Calculated properties

1. In2Al3As3Sb2 (space group Imm2), +1.5% biaxial strain in the (001) plane, other dimensions held: PBE0 calculated Eg (direct) 1.556 eV
2. PbCdSnTe3 (space group P3m1), +1.2% biaxial strain in the (0001) plane: HSEsol calculated Eg (direct) 0.850 eV
3. NaLi2LaBi2 (space group P-3m1, #164): DFT (PBEsol) calculated Eg (direct) 0.819 eV
4. Ag2UF8 (space group I4/mmm): HSEsol calculated Eg (direct) 2.871 eV
5. SrMgBi4O8 (space group Cm): rev-vdW-DF2 calculated Eg (direct) 2.014 eV
6. HgF2 (mercuric fluoride) (space group P42/mnm, #136): DD-RSH-CAM calculated Eg (direct) 4.697 eV
7. Sn4SiS4Se6 (space group P3m1, #156): HSE06+D3 calculated Eg (direct) 1.458 eV, directional harmonic mean hole mass ⟨1/mh*⟩⁻¹ 0.520 mₑ
8. β-acetonitrile (C2H3N) (space group Cmc21): DFT-LDA calculated Eg (direct) 6.661 eV
9. Li2TlICl2 (space group I-42m, #121): HSE06 hybrid DFT calculated Eg (direct) 4.080 eV, directional harmonic mean hole mass ⟨1/mh*⟩⁻¹ 1.143 mₑ
10. CSe2 (carbon diselenide) (space group P42/mnm, #136), 4.5 GPa: HSE06 hybrid DFT calculated Eg (direct) 2.102 eV
11. BaLaNO (space group Pca21): CAM-B3LYP calculated Eg (direct) 4.955 eV
12. GaAl3SbAs3 (space group P3m1): M06 calculated Eg (direct) 1.255 eV
13. Pb4GeSe3Te2 (space group R-3m, #166), at the lattice parameters of Pb4SnSe3Te2: r2SCAN+rVV10 calculated Eg (direct) 0.576 eV
14. LuTaN2 (space group P63/mmc, #194): HSE06 hybrid DFT (remark: doubtful) calculated Eg (direct) 0.751 eV
15. LuBiO4 (space group P21/c), +1% uniaxial strain along [001], other dimensions held: HSE06 hybrid DFT calculated Eg (direct) 2.381 eV
16. tetragonal zircon bismuth vanadate (space group I41/amd, #141), +1.6% (100) biaxial strain: DD-r2SCANH calculated Eg (direct) 4.327 eV
17. CaTiGe2O7 (space group C2): vdW-DF-C09 calculated Eg (direct) 3.275 eV
18. H-type lanthanum disilicate, uniaxially strained by -0.75% along [010]: HSE06 hybrid DFT calculated Eg (direct) 6.889 eV
19. WMo3Se8 (space group P-6m2), -2% biaxial strain in the (0001) plane: evGW0@r2SCAN calculated Eg (direct) 2.264 eV
20. Al4CO4 (aluminum tetraoxycarbide) (space group Cmc21, #36): HSE06 hybrid DFT calculated Eg (direct) 5.332 eV, median optical transition energy 10.90 eV
21. Cd2ZnSe3 (space group P3m1, #156): revPBE0 calculated Eg (direct) 2.423 eV; vs observed: Cd2ZnSe3 (alloy, P63mc): band gap = 1.99 eV (295 K, photoluminescence)
22. Cs2KAg3O6 (space group C2/m, #12): r2SCAN meta-GGA calculated Eg (direct) 1.108 eV
23. β-cristobalite silica (space group I-42d, #122), +2.4% biaxial strain parallel to (100), zero out-of-plane strain: HSE06 hybrid DFT calculated Eg (direct) 7.310 eV, strain energy per atom 5.582 meV/atom, half-trace of the in-plane stress tensor (compression negative) 2.753 GPa; vs observed: unstrained SiO2 (P42/mnm): optical gap = 8.75 eV (single crystal, 290 K, optical absorption threshold)
24. Sc2GeCl2 (space group R-3m, #166), at the lattice parameters of Y2GeCl2: vdW-DF3-opt2 calculated Eg (direct) 0.944 eV
25. CO2 (carbon dioxide) (space group P42/mnm, #136), 1 GPa: DFT-LDA calculated Eg (direct) 6.861 eV
26. C2H7N3O2 (space group P-1, #2): r2SCAN+rVV10 calculated Eg (direct) 4.014 eV
27. Cs4MgCdGe2 (space group C2/m), on the lattice of Cs4MgCdPb2: HSE06 hybrid DFT calculated Eg (direct) 0.334 eV
28. C14H12O8S4 (space group P-1), +2.4% uniaxial strain along [100]: HSE06+D3(BJ) calculated Eg (direct) 1.670 eV, directional harmonic mean hole mass ⟨1/mh*⟩⁻¹ 2.206 mₑ
29. Zn4O3S (space group I-42m): B3LYP calculated Eg (direct) 2.654 eV
30. Y3CuSe6 (space group P-1, #2), uniaxially strained by +1% along [001]: HISS (remark: doubtful) calculated Eg (direct) 0.687 eV
31. Sr4SbNBr2 (space group P21/m, #11): r2SCAN meta-GGA calculated Eg (direct) 0.802 eV
32. AgAsF4 (space group Pmn21, #31), at the lattice parameters of AgSbF4: HSE06@PBE calculated Eg (direct) 3.942 eV